crystal, symmetry, method, result, measured
α-manganese selenide, #225, HSE06+D3, computed minimum direct band gap 3.01 eV; mass per unit volume 5.80 g/cc, density = 5.55 g/cm³ (288 K); MnSe (F-43m): band gap = 3.4 eV (film)
lead hexaselenohypodiphosphate, #148, HSE06, computed minimum direct band gap 2.06 eV, -
LiPb2SbTe4, #12, r2SCAN+rVV10, computed minimum direct band gap 0.74 eV, -
CaSO4, P6222, HSE06, computed minimum direct band gap 7.60 eV, -
KH3F4, #146, r2SCAN, computed minimum direct band gap 7.94 eV, -
Hf2CoIrBi2, I-42d, HSE06, computed minimum direct band gap 0.96 eV, -
LaTiNbO6, #9, r2SCAN, computed minimum direct band gap 3.95 eV, -
Ba2PbTeO6, #12, HSE06, computed minimum direct band gap 4.09 eV; computed electronic band gap E_g with SOC included 2.91 eV; mass per unit volume 7.23 g/cc; energy above the convex hull of competing phases -8 meV atom⁻¹, -
LiBaLuS3, Cmcm, HSE06+D3, computed minimum direct band gap 2.82 eV; mass per unit volume 5.30 g/cc, -
Cs2ZrI3Cl3, #160, HSE06, computed minimum direct band gap 3.02 eV, -
Ba2CdI3Br3, #157, HSE06, computed minimum direct band gap 3.05 eV, -
RbAlH2F2, P4/mmm, HSE06, computed minimum direct band gap 5.72 eV, -
Mg2ZnO3, #139, HSE06, computed minimum direct band gap 5.20 eV; mass per unit volume 4.75 g/cc; energy above the convex hull of competing phases 42 meV atom⁻¹, -
NiCr2Se2S2, C2/m, HSE06, computed minimum direct band gap 1.70 eV; mass per unit volume 5.14 g/cc, -
Ag2AuI3, #5, HSE06, computed minimum direct band gap 2.95 eV, -
InHS2, #31, HSE06, computed minimum direct band gap 1.97 eV, -
Li2AuVS4, #111, HSE06, computed minimum direct band gap 2.35 eV, -
thallium iodide, #194, HSE06, computed minimum direct band gap 2.39 eV, "TlI (Cmcm): band gap = 2.87 eV (single crystal, 2 K, polarised reflectance)"
LuTiTaO6, #143, HSE06, computed minimum direct band gap 5.14 eV; mass per unit volume 7.61 g/cc; energy above the convex hull of competing phases 26 meV atom⁻¹, -
Cs2TlYBr6, Fm-3m, HSE06, computed minimum direct band gap 4.40 eV, -
CdAlBr4, #147, HSE06, computed minimum direct band gap 3.64 eV, -
CsI2F3, Cmcm, r2SCAN+rVV10, computed minimum direct band gap 2.63 eV, -
LiMnF4, #14, r2SCAN+U, computed minimum direct band gap 2.11 eV, -
LiZrCl4, #10, HSE06+D3, computed minimum direct band gap 1.55 eV; mass per unit volume 3.12 g/cc; energy above the convex hull of competing phases 25 meV atom⁻¹, -